antifluorite sodium telluride, pressurized to 4.5 GPa by GGA-PBEsol → lattice constant a 6.870 Å, density 3.555 g/cm³, mean distance to the nearest neighbour 2.975 Å, shortest distance from Na to its first shell of neighbours 2.975 Å, longest distance from Na to its first shell of neighbours 2.975 Å, change in volume -14.46 % [expt.: Na2Te (Fm-3m) at ambient pressure: density 2.9 g/cm³; Na2Te (antifluorite, Fm-3m) at ambient pressure: a = 7.329 Å]
L10 PdAu by EAM (force field) → energy of mixing from Pd and Au in the Fm-3m structure -38.91 meV/atom
D022 NbPd₃ by GGA-PBEsol → volume 15.0 Å³/atom [expt.: volume 15.01 Å³/atom (diffraction)]
TaMoCAs in P3m1 by r²SCAN → resistivity from phonons at 300 K (in the basal plane) 85.16 μΩ cm, resistivity from phonons at 300 K (along c) 62.17 μΩ cm, electron-phonon coupling constant λ 0.491, electrons' mean free path at 300 K 4.505 nm